Simulation summary

orthorhombic tridymite (silica) (C222₁, orthorhombic), +1.5% equibiaxial strain in (001); MACE-MPA-0 (machine-learned potential); cell volume per atom: 16 Å³/atom [expt.: unstrained SiO2 (C2221): volume = 15.08 Å³/atom (diffraction)]
Fe-Co-Pd-Ni compound Fe₂CoPdNi₄ (Pmmm, orthorhombic), [010] axis strained uniaxially by -2.25%; PET-OMat-S (machine-learned potential); cell volume per atom: 12 Å³/atom
TiIn3O6 (R3), +2.4% uniaxial strain along [11-20]; PBEsol; cell volume per atom: 12 Å³/atom
ordered Hg₀.₅Zn₀.₅S (P3m1, trigonal), pressurized to 1 GPa; Stillinger-Weber (force field); cell volume per atom: 22 Å³/atom
trigonal Te (P3221); r2SCAN; cell volume per atom: 36 Å³/atom [expt.: volume = 33.99 Å³/atom (diffraction)]
La2LuAlO6 (C2/m), +1.6% uniaxial strain along [001]; MACE-MPA-0+D3(BJ) (machine-learned potential); cell volume per atom: 13 Å³/atom
Ni-In-Bi compound Ni₂In₂Bi (P3m1, trigonal); PBEsol; cell volume per atom: 19 Å³/atom
gallium aluminum arsenide (Ga₂AlAs₃) (Cm, monoclinic); PBEsol; cell volume per atom: 23 Å³/atom
BaPbZrSnO6 (P4mm), at 5 GPa; PBEsol; cell volume per atom: 14 Å³/atom
NiAs-type BeTe (P63/mmc); PBE; cell volume per atom: 20 Å³/atom
A15 RhNb₃; PET-MAD-S 1.6 (machine-learned potential); cell volume per atom: 17 Å³/atom [expt.: volume = 16.73 Å³/atom (diffraction)]
TlSe-type InGaTe2 (I4/mcm); LDA; cell volume per atom: 27 Å³/atom
ScInN2 (P4/mmm), -3% uniaxial strain along [110]; SevenNet-l3i5+D3(BJ) (machine-learned potential); cell volume per atom: 12 Å³/atom
orthorhombic cesium lead bromide (Pnma, orthorhombic); PET-OMat-S (machine-learned potential); cell volume per atom: 42 Å³/atom [expt.: volume = 39.83 Å³/atom (diffraction)]
ZrPCl (P3m1, trigonal), -1.2% equibiaxial strain in (0001); PET-OMAD-S+D3(BJ) (machine-learned potential); cell volume per atom: 21 Å³/atom
Ag-Ni-Sn compound Ag₅NiSn₂ (Pm, monoclinic); r2SCAN; cell volume per atom: 18 Å³/atom